DFT (r2SCAN) predicts that CuAl₂Cr₃S₈ (No. 160) has a ΔH_f of -1.10 eV atom⁻¹.
DFT (r2SCAN) gives Ba₂HfSnO₆ (No. 225) a ΔH_f of -3.08 eV atom⁻¹.
DFT (r2SCAN) predicts that ZrSnF₆ (No. 225) has a ΔH_f of -3.35 eV atom⁻¹.
r²SCAN+rVV10 predicts that WMo₂Se₆ (No. 156) has a ΔH_f of -0.70 eV atom⁻¹.
DFT (r2SCAN) predicts that Li₅SbO₅ (No. 12) has a ΔH_f of -2.04 eV atom⁻¹.
r²SCAN+rVV10 predicts that VS₃ (No. 11) has a ΔH_f of -0.79 eV atom⁻¹.
r²SCAN+rVV10 gives Cs₂MnTe₂ (No. 72) a ΔH_f of -1.12 eV atom⁻¹.
DFT (r2SCAN) gives Nb₇B₆C₃ (No. 65) a ΔH_f of -0.77 eV atom⁻¹.
DFT (r2SCAN) gives silver sulfoiodide (No. 146) a ΔH_f of -0.17 eV atom⁻¹.
DFT (r2SCAN) gives strontium magnesium tetrafluoride (No. 63) a ΔH_f of -3.98 eV atom⁻¹.
DFT (r2SCAN) predicts that BiRuS (No. 14) has a ΔH_f of -0.36 eV atom⁻¹.
r²SCAN+rVV10 gives diarsenic triselenide (No. 164) a ΔH_f of -0.10 eV atom⁻¹. When As2Se3 (P21/c) is measured, the formation enthalpy is -85.9 kJ/mol, or -0.178 eV per atom (at 298 K, by fluorine combustion calorimetry).
DFT (r2SCAN) predicts that monazite-type yttrium(III) phosphate has a ΔH_f of -3.26 eV atom⁻¹.
r²SCAN+rVV10 predicts that Sr₃GaP₃ (No. 64) has a ΔH_f of -1.20 eV atom⁻¹.
r²SCAN+rVV10 predicts that Sb₄As₂Se₃ (No. 12) has a ΔH_f of -0.09 eV atom⁻¹.
DFT (r2SCAN) gives LaMg₂ZnP₃ (No. 194) a ΔH_f of -1.00 eV atom⁻¹.